First-principles data

crystal & space group & case & theory & remark & result & observed \\
\hline
Rb$_{3}$ReH$_{6}$ & Fm$\bar{3}$m & same cell size and shape as Cs$_{3}$ReH$_{6}$ & PBEsol+SOC & - & N(E) within ~0.2 eV of E$_{F}$ 0.435 states/eV per atom; highest spin moment of any atom 1.664 Bohr magnetons; largest single-atom μ$_{orb}$ (magnitude) 0.508 Bohr magnetons & - \\
SnGe2SiO8 & Cmmm & +1.6% uniaxial strain along [010] & MACE-MPA-0 (machine-learned potential) & - & strain energy per atom 2.851 meV/atom; applied uniaxial stress (σ > 0 for tension) 5.629 GPa & - \\
Mo3Si4C7 & R3m & at 10 GPa & PBEsol & - & computed energy gap 0.00 eV & - \\
Au$_{3}$AgBi$_{2}$In$_{2}$ & Fmmm & - & PET-MAD-S 1.6 (machine-learned potential) & doubtful: it relaxed to a cell whose proportions differ from the given one's by over 8% & volume per atom 22.8 A^3/atom & - \\
Ti$_{2}$P$_{2}$O$_{9}$ & P2$_{1}$/c & - & r²SCAN & - & volume per atom 15.1 A^3/atom & Ti2P2O9 (P-1): volume = 14.88 Å³/atom (diffraction) \\
SrPbMgH$_{6}$ & P3m1 & - & PBEsol & - & relative permittivity ε$_{r}$ (electronic contribution, averaged over directions) 8.101; polarization-averaged long-wavelength refractive index 2.846; birefringence (n$_{e}$ − n$_{o}$) 0.044 & - \\
Ti2ZrSe5Te & P3m1 & -1.5% biaxial strain in the (0001) plane & r2SCAN+rVV10 & - & N(E) within ~0.2 eV of E$_{F}$ 0.221 states/eV per atom; strain energy per atom 4.980 meV/atom; mean in-plane stress (negative in compression) -1.976 GPa & - \\
LaAg$_{6}$Si$_{2}$ & P4/mmm & - & SCAN+rVV10 & - & volume per atom 18.3 A^3/atom & - \\
Cu$_{3}$Sn$_{2}$Sb & P4/mmm & - & TM & doubtful: it includes the strain energy of another functional's geometry & heat of formation 0.17 eV/atom & - \\
ordered Ba$_{0.75}$Ca$_{0.25}$S & P4/mmm & - & PET-OMat-S (machine-learned potential) & without LO-TO splitting & highest-frequency Γ mode without LO–TO splitting 277 cm-1 & - \\
Sc$_{5}$Ag$_{4}$Al & P4/mmm & - & MACE-MPA-0 (machine-learned potential) & - & volume per atom 20.2 A^3/atom & - \\
Sb$_{2}$Te$_{3}$ & R$\bar{3}$c & - & r²SCAN & - & volume per atom 36.3 A^3/atom & Sb2Te3 (R-3m): volume = 31.97 Å³/atom (302 K, diffraction) \\
B2 FeAl & - & under uniaxial strain of +2% in the [110] direction & r2SCAN+SOC & doubtful: the run may have ended in a false, metastable or unconverged electronic or spin state & N(E) within ~0.2 eV of E$_{F}$ 1.308 states/eV per atom; highest spin moment of any atom 1.803 Bohr magnetons; largest single-atom μ$_{orb}$ (magnitude) 0.069 Bohr magnetons & unstrained FeAl (Pm-3m): ordered moment = 0 μB (for Fe) \\
Au$_{2}$Cu & Fmmm & I4/mmm ordered phase & optB88-vdW & - & computed energy gap 0.00 eV & - \\
LaAgIn$_{5}$ & P4/mmm & biaxially strained by -2.25% in the (001) plane & HSE06 & - & volume per atom 25.4 A^3/atom & - \\
SrCaZn2Cl8 & I-4 & - & PBEsol & - & computed E$_{g}$^dir 4.363 eV & - \\
Ta$_{5}$Mo & P$\bar{3}$m1 & - & HSE06 & - & computed energy gap 0.00 eV & - \\
Cd$_{2}$Mg$_{4}$S$_{3}$Se$_{3}$ & P3m1 & - & PBEsol & - & volume per atom 25.0 A^3/atom & - \\
Ga$_{2}$Al$_{2}$N$_{3}$P & R3m & biaxially strained by +0.5% in the (0001) plane & r²SCAN & - & strain along the (0001) plane normal -0.240 % & - \\
chalcostibite CuSbS$_{2}$ & Pnma & -3.6% uniaxial deformation along [010], cell otherwise fixed & r²SCAN & - & strain energy per atom 9.910 meV/atom; applied uniaxial stress (σ > 0 for tension) -4.191 GPa & - \\
Hf$_{3}$Co$_{4}$Ge$_{4}$ & Immm & - & r²SCAN & - & heat of formation -0.53 eV/atom & - \\
Ti$_{3}$SbO$_{2}$ & P$\bar{3}$m1 & under 12 GPa & HSE06 & - & N(E) within ~0.2 eV of E$_{F}$ 0.506 states/eV per atom & - \\
AuAl & P2$_{1}$/m & - & mBEEF & - & N(E) within ~0.2 eV of E$_{F}$ 0.225 states/eV per atom & - \\
YNi$_{3}$B$_{2}$ & P6/mmm & - & RPA@r2SCAN & - & heat of formation -0.42 eV/atom & - \\